Computed values

With r2SCAN meta-GGA, we obtain for pyrite-type PtN2 (+1.6% (001) biaxial strain) a computed min. direct gap of 1.507 eV. With HSE06 hybrid DFT, we obtain for MgMoO4 (magnesium molybdenum oxide) (C2/c, #15) a computed min. direct gap of 4.414 eV. In the lab, MgMoO4 (C2/m) shows a band gap of 4.97 eV (single crystal, optical absorption edge). Calculations on CsRbLa2O4 (cesium rubidium lanthanum oxide) (P-6m2, #187) with HSE06 hybrid DFT yield a computed min. direct gap of 4.506 eV. Calculations on Al2 As1 P1 (P-4m2, #115) (at a pressure of 8 GPa) with MS0 yield a computed min. direct gap of 1.871 eV. Calculations on SrGa2P2 (P63/mmc) with HSE06 hybrid DFT yield a computed min. direct gap of 1.156 eV. With HISS, we obtain for Al6P2As3Sb (P-4m2) a computed min. direct gap of 1.851 eV. Calculations on SrSn4Se5 (Immm) (-3% uniaxial strain along [010], other dimensions held) with HISS yield a computed min. direct gap of 0.450 eV, an E_strain of 11.78 meV per atom and a σ_uniaxial (tensile > 0) of -4.786 GPa. With HSE06 hybrid DFT, we obtain for Ga5PAs4 (I-4m2) a computed min. direct gap of 1.622 eV. Experiment gives GaP0.2As0.8 (alloy, F-43m) a band gap of 1.67 eV (polycrystal, 1e+17 carriers per cm³, 300 K, direct, electroreflectance). With PBE0, we obtain for Ga2Se3 (gallium selenide) (Imm2, #44) (lattice fixed to that of Ga2S3) a computed min. direct gap of 2.600 eV. Experiment gives unstrained Ga2Se3 (α, sphalerite, F-43m) a smallest direct gap of 2.1 eV. With HSE06 hybrid DFT, we obtain for Cu3TaSe2Te2 (Cmm2) a computed min. direct gap of 2.455 eV. Calculations on BeCd2O3 (beryllium cadmium oxide) (Imm2, #44) (lattice fixed to that of BeMg2O3) with HISS yield a computed min. direct gap of 3.148 eV. Calculations on Si (P21/m, #11) (at a pressure of 2 GPa) with r2SCAN meta-GGA yield a computed min. direct gap of 0.419 eV. When Si (Fd-3m) at ambient pressure is measured, the smallest direct gap is 3.4 eV (298 K, at Γ). With HSE06 hybrid DFT, we obtain for KIrSe2 (potassium iridium selenide) (P-3m1, #164) a computed min. direct gap of 2.218 eV and a harmonic average of the effective mass of holes over crystal directions of 1.002 m_0. Calculations on sphalerite (ZnS) ([110]–[001] shear strain: +1.5%) with TASK yield a computed min. direct gap of 3.773 eV. Experimentally, unstrained ZnS (zincblende, F-43m) has a band gap of 3.7 eV (300 K). With HSE06+D3, we obtain for Al1 S3 Si1 (P-31m, #162) (lattice fixed to that of InSiS3) a computed min. direct gap of 3.258 eV. Calculations on Pb2MgSnTe4 (lead magnesium tin telluride) (R3m, #160) (+1% (11-20) biaxial strain) with r2SCAN meta-GGA yield a computed min. direct gap of 0.931 eV. With r2SCAN meta-GGA, we obtain for CdZnTe2 (cadmium zinc telluride) (P3m1, #156) a computed min. direct gap of 1.223 eV. Calculations on ScTaO4 (C2/m) with HSE06 hybrid DFT yield a computed min. direct gap of 5.875 eV. With DD-PBE0+SOC, we obtain for Hf2 S3 Se3 Sn1 (R3, #146) a computed min. direct gap of 1.351 eV. With DFT (PBEsol), we obtain for MgCd4Se5 (magnesium cadmium selenide) (R3m, #160) (+1.2% (0001) biaxial strain) a computed min. direct gap of 0.709 eV. Calculations on RbNaLi2Te2 (rubidium sodium lithium telluride) (P4mm, #99) with HSE12 yield a computed min. direct gap of 2.910 eV. With r2SCAN0, we obtain for In1 S4 Sb1 (P2/m, #10) a computed min. direct gap of 2.466 eV. With DD-r2SCANH, we obtain for Ga3AlP2As2 (Pmm2) (at 0.5 GPa) a computed min. direct gap of 2.260 eV. Calculations on C1 N2 Zn1 (R-3m, #166) (ε_biax = -2.4% in the (11-20) plane, all other strains zero) with B3LYP yield a computed min. direct gap of 5.256 eV. Calculations on Cu2 Ga2 Se1 Te3 (C2, #5) with DD-r2SCANH yield a computed min. direct gap of 1.163 eV. Calculations on ScCu2GaO4 (scandium copper gallium oxide) (P-3m1, #164) (+1.5% (0001) biaxial strain) with HSE06 hybrid DFT yield a computed min. direct gap of 3.456 eV. With HSE06 hybrid DFT, we obtain for zinc-blende AlP (F-43m) (-3% biaxial strain in the (111) plane) a computed min. direct gap of 4.097 eV. In experiments on unstrained AlP (zincblende, F-43m), the smallest direct gap is 3.63 eV (4 K, optical). With B3PW91, we obtain for Hg3Zn2Te5 (mercury zinc telluride) (I-4m2, #119) (-2.4% [001] uniaxial strain) (remark: doubtful: the k-mesh, or the interpolation on it, may be too coarse) a computed min. direct gap of 0.857 eV. Calculations on t-HfO2 (at a pressure of 5 GPa) with N12-SX yield a computed min. direct gap of 6.726 eV. Experimentally, HfO2 (monoclinic, P21/c) at ambient pressure has a smallest direct gap of 5.61 eV (powder, 300 K, diffuse reflectance). Calculations on GaAl2N3 (P3m1) (-3% uniaxial strain along [0001]) with r2SCAN0 yield a computed min. direct gap of 5.657 eV. As measured, GaAl2N3 (alloy, P63mc) has a band gap of 4.87 eV (film, optical transmittance and reflectance). With GW (G0W0 from r2SCAN), we obtain for WZ InP (ε_biax = -4.5% in the (10-10) plane, all other strains zero) a computed min. direct gap of 1.819 eV. As measured, InP (P63mc) has a band gap of 1.42 eV (nanostructure, 300 K, photoluminescence). Calculations on As1 B4 N2 P1 (R3m, #160) (-1.5% [0001] uniaxial strain) with HSE06 hybrid DFT yield a computed min. direct gap of 1.680 eV, an E_strain of 3.846 meV per atom and a σ_uniaxial (tensile > 0) of -9.089 GPa.